First-principles data

Ca$_6$Te$_2$S$_3$Se (C2) | r²SCAN | average Ca-site bond length (6 nearest neighbors) 2.992 angstrom
AlPdRh$_2$ (I4/mmm), lattice fixed to that of Rh$_2$PdSn | OFR2 | theoretical band-gap energy 0.00 eV
In$_2$NP (P3m1), at a pressure of 0.5 GPa | r2SCAN+D4 | volume per atom 20.0 Å^3/atom
Nb2WVC4 (Cm) | r²SCAN | intrinsic resistivity at 300 K 97.3 μΩ cm
Sn$_3$S$_2$I$_2$ (C2/m) | rVV10 (remark: without LO-TO splitting) | highest Γ-point phonon frequency 218 cm-1
Zn$_6$S$_3$Se$_2$Te (P3m1) | r²SCAN | theoretical band-gap energy 0.80 eV
AlAgO$_2$ (I-42d) | r²SCAN | B$_0$ 127 GPa
Rb$_2$HOBr (P2$_1$/m) | GGA-PBEsol | direction-averaged optical dielectric constant 2.608 | long-wavelength index of refraction (isotropic average) 1.615
Y$_5$Te (P4/mmm) | PET-OMat-S (machine-learned potential) | volume per atom 30.9 Å^3/atom
Si5C (P3m1), at 4 GPa | SCAN+rVV10 | theoretical band-gap energy 0.00 eV
hexagonal La$_2$O$_3$ (P-3m1), +3% strain along the [11-20] axis, no transverse cell relaxation | r²SCAN | elastic strain energy 9.263 meV atom⁻¹ | tension-positive uniaxial stress 5.827 GPa
Ta$_2$S$_5$ (Cmmm) | optB86b-vdW | E$_f$ -0.75 eV/atom
ZnHg$_2$CdS$_4$ (P3m1) | MS-PBEl | hole effective mass m$_h$* harmonically averaged over directions 0.213 mₑ
MoRuNi2 (Pmm2) | MACE-MPA-0 (machine-learned potential) | B$_0$ 230 GPa
R-phase FeBiO$_3$ | MACE-MPA-0 (machine-learned potential) | volume per atom 13.1 Å^3/atom [experimental value: volume 12.48 Å³/atom (diffraction)]
GaPdPt$_2$ (Fmmm) | GGA-PBEsol | Debye temperature derived from elastic moduli 270.2 K
GaLuRb$_2$Cl$_6$ (R-3) | HSE06 | average electron effective mass 0.80 mₑ
In$_2$CoAgAu$_2$ (P-4m2) | PET-OMat-S (machine-learned potential) (remark: not the ground state; without LO-TO splitting) | highest Γ-point phonon frequency 156 cm-1
GaIn$_3$Se$_4$ (R3m), +1.6% strain applied along the [11-20] axis | r2SCAN+D3(BJ) | average transverse strain -0.447 %
Cd3ZnSe3Te (Cm), at 3 GPa | GGA-PBEsol (remark: without LO-TO splitting) | highest Γ-point phonon frequency 216 cm-1
CdZn4S3Te2 (R3m), +1.5% biaxial strain in the (11-20) plane | HISS | volume per atom 24.6 Å^3/atom
Zn$_3$HgSTe$_3$ (R3m) | r2SCAN+SOC | E$_f$ -0.49 eV/atom
AlBP2 (R3m) | r²SCAN | theoretical band-gap energy 0.86 eV
YLiBr$_4$ (C2/m) | r2SCAN+D3(BJ) (remark: doubtful) | hole effective mass m$_h$* harmonically averaged over directions 1.406 mₑ